1. GeGaSbTe4, ultrathin sheet: HSE06 hybrid DFT (remark: doubtful) ionization potential 5.30 eV
2. FeCoPdRh (Pmmm): DFT-LDA density of states within about 0.2 eV of the Fermi energy 1.179 states/eV per atom, ⟨vF⟩ 2.912 10⁵ m/s, electron spin polarization in an energy window around EF -9.98 %, largest single-site spin moment (m_max) 2.776 μB
3. alpha-Sn2P2O7 (P21/c): DFT (PBEsol) minimum first-shell distance around O 1.520 Å, maximum first-shell bond length around oxygen 1.591 Å
4. CeRuPO (No. 129): MACE-MPA-0 (machine-learned potential) cell volume per atom 16.1 Å^3/atom
5. open-framework Si (Si24) (Cmcm), +3% biaxial strain in the (100) plane: DFT (PBE) mh* (harmonic average over directions) 0.297 m0, E(ε) − E(0) 22.22 meV/atom, ⟨σ∥⟩ (tension positive) 5.165 GPa; vs expt.: unstrained Si (phase not stated): hole mass = 0.16 m_e (smallest effective mass)
6. CuSn3O4 (No. 99), under biaxial strain of +1% in the (001) plane: r2SCAN+rVV10 a 3.841 Å, c lattice constant 8.904 Å, theoretical density 6.115 g/cm3, average nearest-neighbour interatomic distance 2.125 Å, minimum first-shell distance around Cu 1.949 Å, maximum first-shell bond length around copper 1.949 Å
7. InAgO (P4/mmm): SevenNet-0 (machine-learned potential) (remark: doubtful: it relaxed to a cell whose proportions differ from the given one's by over 8%) single-crystal elastic constant C11 98.01 GPa, single-crystal elastic constant C12 91.77 GPa, single-crystal elastic constant C13 33.76 GPa, single-crystal elastic constant C33 152.1 GPa, single-crystal elastic constant C44 5.79 GPa
8. CdSnSeTe (No. 160): DFT (PBEsol) a 4.253 Å, c lattice constant 20.38 Å, theoretical density 6.830 g/cm3, average nearest-neighbour interatomic distance 2.927 Å
9. Pt2Ni3Ge2Si3 (P3m1): TPSS density of states within about 0.2 eV of the Fermi energy 0.451 states/eV per atom
10. Sr2TiZnO6 (No. 123): MACE-MPA-0 (machine-learned potential) K0 119 GPa
11. TaNbAsP (No. 44), under biaxial strain of -3.6% in the (010) plane: DFT (PBEsol) cell volume per atom 15.7 Å^3/atom
12. SnGe (No. 156): DFT (PBEsol) K0 50 GPa
13. rock-salt GeS (Fm-3m): r2SCAN meta-GGA polycrystalline longitudinal sound velocity 5.627 km s⁻¹, transverse acoustic velocity vT in polycrystalline form 3.469 km s⁻¹, ΘD (elastic) 423.4 K
14. Si2N2O (Cmc21), -1% biaxial strain in the (001) plane: PET-OMat-S (machine-learned potential) E(ε) − E(0) 2.536 meV/atom, ⟨σ∥⟩ (tension positive) -3.038 GPa
15. Cd4SSeTe2 (No. 6): MACE-MPA-0 (machine-learned potential) formation energy from the elements -0.55 eV per atom
16. WTeMo2O12 (No. 8), under biaxial strain of -1% in the (001) plane: optB88-vdW (remark: doubtful) mh* (harmonic average over directions) 1.573 m0
17. KNbCl6 (No. 216): optB88-vdW (remark: doubtful) mh* (harmonic average over directions) 1.553 m0
18. Al2SeS (No. 187), at a pressure of 1 GPa: PBE+D3(BJ) lowest Γ-point phonon frequency excluding acoustic modes (imaginary reported as negative) 30.01 1/cm, one-third of the trace of the high-frequency dielectric tensor 6.687
19. CdZnMn4O8 (No. 22), under biaxial strain of -1.5% in the (001) plane: LDA+U largest single-site spin moment (m_max) 3.783 μB
20. Pb2HfTiO6 (No. 160): SevenNet-0 (machine-learned potential) energy per atom referenced to the Pmm2 structure 4.81 meV/atom
21. h-BN (P63/mmc), +2.4% biaxial strain in the (0001) plane, other dimensions held: LDA (VWN) (remark: doubtful) mh* (harmonic average over directions) 0.902 m0
22. NbV3O8 (No. 8), ISPIN = 1: HSE06 hybrid DFT theoretical energy gap 0.00 eV
23. HfBrCl (No. 129): PET-OMat-S (machine-learned potential) formation energy from the elements -0.76 eV per atom
24. Au (Fm-3m), at 5 GPa: r2SCAN meta-GGA cell volume per atom 17.1 Å^3/atom; vs expt.: Au (Fm-3m) at ambient pressure: volume = 16.88 Å³/atom (293 K, diffraction)
25. RuW2NbO8 (No. 65): DFT (PBEsol) cell volume per atom 11.0 Å^3/atom
26. VSnSe4, ultrathin sheet, isotropic in-plane strain of -1.6%: DFT (PBEsol) (remark: doubtful) density of states within about 0.2 eV of the Fermi energy 0.371 states/eV per atom, largest single-site spin moment (m_max) 0.000 μB
27. β-Si3N4, at a pressure of 15 GPa: r2SCAN meta-GGA lowest Γ-point phonon frequency excluding acoustic modes (imaginary reported as negative) 174.0 1/cm
28. CuPt-ordered GaAlAs2 (No. 160): SevenNet-0 (machine-learned potential) cell volume per atom 23.6 Å^3/atom
29. LaPt2GeSi (No. 25): PET-OMat-S (machine-learned potential) cell volume per atom 19.1 Å^3/atom
30. Al2NP (P3m1), +2.4% biaxial strain in the (10-10) plane, other dimensions held: PET-MAD-S 1.6 (machine-learned potential) (remark: without LO-TO splitting) maximum zone-center phonon frequency (no LO-TO splitting) 624 1/cm
31. Ta2Se5 (No. 65), at a pressure of 2 GPa: DFT (PBE) a 5.125 Å, lattice constant b 15.28 Å, c lattice constant 4.975 Å, theoretical density 6.453 g/cm3, average nearest-neighbour interatomic distance 2.499 Å, minimum first-shell distance around Ta 2.463 Å
32. cubic double perovskite Sr2AlSbO6, at a pressure of 10 GPa: DFT (PBE) cell volume per atom 11.5 Å^3/atom